First-principles data

Task: estimate the DFT-PBEsol result for half-Heusler TiNiSn.
Answer: Hill-averaged Poisson ratio 0.272, vL (polycrystal) 5.702 km/s, speed of sound (shear waves, polycrystal) 3.190 km/s and Debye temperature ΘD from the average sound velocity 412.6 K
Experimentally, it has a Poisson's ratio of 0.271 (half-Heusler, polycrystal, RUS) and a Debye temperature of 417 K (calorimetric, low-temperature specific heat).

Task: estimate the DFT-PBE result for cubic CsPbF₃ [Pm3̄m].
Answer: Hill-averaged Poisson ratio 0.315, vL (polycrystal) 3.312 km/s, speed of sound (shear waves, polycrystal) 1.722 km/s and Debye temperature ΘD from the average sound velocity 200.1 K

Q: What does DFT-PBE give for Ca₂FeH₆ [Fm3̄m]?
A: The Hill-averaged Poisson ratio is 0.204, the vL (polycrystal) is 6.603 km/s, the speed of sound (shear waves, polycrystal) is 4.028 km/s and the Debye temperature ΘD from the average sound velocity is 622.7 K.

Q: What does DFT (LDA) give for InSb [F4̄3m] (on the lattice of GaSb)?
A: The Hill-averaged Poisson ratio is 0.415, the vL (polycrystal) is 4.367 km/s, the speed of sound (shear waves, polycrystal) is 1.661 km/s and the Debye temperature ΘD from the average sound velocity is 184.3 K.
In the lab, unstrained InSb (F-43m) shows a longitudinal speed of sound of 3.66 km/s (298 K), a transverse speed of sound of 1.91 km/s (293 K) and a Debye temperature of 205 K (from elastic constants, ultrasonic elastic constants at low temperature). In the lab, unstrained InSb (sphalerite, F-43m) shows a Poisson's ratio of 0.27.

Q: What does vdW-DF give for Cs₂PtH₆ [Fm3̄m]?
A: The Hill-averaged Poisson ratio is 0.325, the vL (polycrystal) is 2.287 km/s, the speed of sound (shear waves, polycrystal) is 1.163 km/s and the Debye temperature ΘD from the average sound velocity is 140.6 K.

Task: estimate the DFT-PBEsol result for zinc-blende CdSe.
Answer: Hill-averaged Poisson ratio 0.366, vL (polycrystal) 3.593 km/s, speed of sound (shear waves, polycrystal) 1.651 km/s and Debye temperature ΘD from the average sound velocity 181.9 K
In the lab, CdSe (P63mc) shows a Poisson's ratio of 0.38 (polycrystal, 295 K, from pulse-echo speeds of sound), a longitudinal speed of sound of 3.86 km/s (single crystal, 300 K, piezoelectrically active mode), a transverse speed of sound of 1.54 km/s (300 K) and a Debye temperature of 181 K.

Task: estimate the PW91 result for Cs₂NaInF₆ [Fm3̄m].
Answer: Hill-averaged Poisson ratio 0.268, vL (polycrystal) 3.755 km/s, speed of sound (shear waves, polycrystal) 2.115 km/s and Debye temperature ΘD from the average sound velocity 265.2 K

Task: estimate the DFT (LDA) result for diamond-cubic Ge.
Answer: Hill-averaged Poisson ratio 0.197, empirical-model Hv 8.356 GPa, vL (polycrystal) 5.154 km/s, speed of sound (shear waves, polycrystal) 3.166 km/s and Debye temperature ΘD from the average sound velocity 372.1 K
In experiments on it, the Poisson's ratio is 0.27 (diamond, 300 K), the Knoop hardness is 800 kgf/mm² (diamond, 298 K), the longitudinal speed of sound is 5.41 km/s, the transverse speed of sound is 3.1 km/s (293 K) and the Debye temperature is 374 K (diamond, 300 K).

Q: What does DFT-PBE give for ZrC [Fm-3m] (on the lattice of TaC)?
A: The Hill-averaged Poisson ratio is 0.258, the vL (polycrystal) is 9.462 km/s, the speed of sound (shear waves, polycrystal) is 5.406 km/s and the Debye temperature ΘD from the average sound velocity is 798.6 K.
As measured, unstrained ZrC (NaCl type, Fm-3m) has a Debye temperature of 690 K (from elastic constants). As measured, unstrained ZrC (face-centred cubic, Fm-3m) has a Poisson's ratio of 0.2.

Q: What does DFT-PBEsol give for LaGe₃ [Pm3̄m]?
A: The Hill-averaged Poisson ratio is 0.254, the vL (polycrystal) is 4.443 km/s, the speed of sound (shear waves, polycrystal) is 2.552 km/s and the Debye temperature ΘD from the average sound velocity is 306.0 K.

Task: estimate the DFT (r2SCAN) result for Ag [Fm-3m].
Answer: Hill-averaged Poisson ratio 0.368, vL (polycrystal) 3.747 km/s, speed of sound (shear waves, polycrystal) 1.714 km/s and Debye temperature ΘD from the average sound velocity 222.3 K
Measurements on it find a Poisson's ratio of 0.37 (fcc), a longitudinal speed of sound of 3.65 km/s (isotropic), a transverse speed of sound of 1.61 km/s (isotropic) and a Debye temperature of 225 K (fcc, bulk value).

Q: What does revPBE give for cubic AlBiO₃?
A: The Hill-averaged Poisson ratio is 0.245, the vL (polycrystal) is 6.185 km/s, the speed of sound (shear waves, polycrystal) is 3.593 km/s and the Debye temperature ΘD from the average sound velocity is 531.9 K.